Computed values

At the revPBE level, the (110) face of niobium metal (Nb) (9.4 Å slab) shows a work function of 4.4 eV. Experimentally, it has a work function of 4.63 eV ((110) face).

According to r2SCAN+D3(BJ), In4 S1 Se2 Te1 [Cm] (remark: doubtful: it includes the strain energy of another functional's geometry) has a ΔHf of -0.6 eV/atom.

At the WC level, Ge2 Si9 Sn1 [Cm] (remark: doubtful: it includes the strain energy of another functional's geometry) shows a ΔHf of 0.1 eV/atom.

According to DFT-PBEsol, a neutral Zn monovacancy (VZn) in intermetallic AuZn [P63/mmc] (32 atoms/cell) has an average outward displacement of the defect's nearest neighbors of -0.053 angstrom and a maximum change in position of a host atom of 0.053 angstrom.

According to DFT-PBEsol, the (100) surface of PtNiGeSi [Pmn21] (8.7 Å film) has a mean nearest-neighbour (NN) spacing of 2.344 angstrom, a film thickness t from the outermost nuclear positions of 7.306 angstrom and a shortest interatomic distance of 2.215 angstrom.

According to DFT-PBE, the (001) face of galena (lead(II) sulfide) (14.7 Å slab) has a surface formation energy of 0.2 J/m2.

At the WC level, the (110) surface of zinc-blende InSb [F-43m] (9.2 Å film) (remark: doubtful: it includes the strain energy of another functional's geometry) shows a surface formation energy of 0.5 J/m2.

According to DFT-PBEsol, a (10-10) slab of chromium monotelluride (CrTe) (t ≈ 10 Å, outermost Te atoms replaced with S) has a work function of 4.6 eV.

At the DFT-PBEsol level, an ultrathin sheet of S1 Se1 W1 (remark: doubtful) shows an ionization potential of 5.1 eV.

At the PBE+D3(BJ) level, a neutral Se monovacancy (VSe) (site 2 of 4) in In2 S1 Se1 [P1] (32 atoms/cell) shows a calculated largest energy gap near the Fermi level of 0.510 eV and a calculated energy gap between occupied and unoccupied states of 0.510 eV.

According to DFT-PBEsol, the Co2 Ge1 Si1(100) surface [C2/m] (17.3 Å slab) has a work function of 4.5 eV.

At the LDA+SOC level, an ultrathin sheet of Bi1 S1 Sb1 Te2 [R3m] (1L) shows a mh* (harmonic average over directions) of 0.237 m0.

According to DFT-PBEsol, the manganese iridium germanide Mn2IrGe [F-43m] has a ΔHf of -0.2 eV/atom.

According to PBE+D3(BJ), a neutral C monovacancy (VC) in As2 C2 Te1 [P-3m1] (35 atoms/cell) has an average outward displacement of the defect's nearest neighbors of 0.031 angstrom and a maximum change in position of a host atom of 1.252 angstrom.

At the DFT-PBEsol level, a sheet of Sn3S2TeSe3 shows a ΔHf of -0.3 eV/atom.

At the DFT-PBEsol level, the (11-20) surface of wurtzite CdS [P63mc] (8.3 Å film) shows an EA of 4.3 eV. Experiment gives CdS (P63mc) an electron affinity of 4.5 eV (n-type).

At the PET-OMat-S (machine-learned potential) level, HfZrCN [P4/mmm] shows a volume per atom of 12 Å^3/atom.

According to PET-OMat-S (machine-learned potential), B incorporated on the Sn sublattice (BSn) in Ge4 Si1 Sn3 [P-43m] (1 of 12 replaced) has a ΔE_sub of 1.0 eV.

At the PBE+D3(BJ) level, a neutral W vacancy (site 2 of 4) in W4Se7Te [P3m1] (36-atom cell) shows a calculated energy gap between occupied and unoccupied states of 0.000 eV.

At the DFT-PBEsol level, the (001) surface of InGaBi2 [P-4m2] (19.0 Å film) (remark: doubtful: the k-mesh, or the interpolation on it, may be too coarse) shows an electronic density of states near the Fermi level (within about 0.2 eV) of 0.277 states/eV per atom.

At the DFT-PBE level, the Ge1 Ni2 Si1(010) surface [Pmn21] (15.8 Å slab) (remark: doubtful: it includes the strain energy of another functional's geometry) shows a surface formation energy of 1.6 J/m2.

At the SCC-DFTB (tight binding) level, a neutral native Ag interstitial (Ag_i) in 4H-elemental silver (supercell size: 36 atoms, reference: pure elements) shows an energy of formation of 1.6 eV.

According to DFT (LDA), the C1 O2 Ti2(100) surface [I-4m2] (6.5 Å slab) (remark: doubtful: it includes the strain energy of another functional's geometry) has a surface formation energy of 0.2 J/m2.

At the DFT-PBE level, Si incorporated on the N sublattice (SiN) in aluminum nitride (AlN) (1 of 18 replaced) shows a net spin magnetic moment per cell of 0.999 μB and a maximum spin magnetic moment on a single atom of 0.208 μB.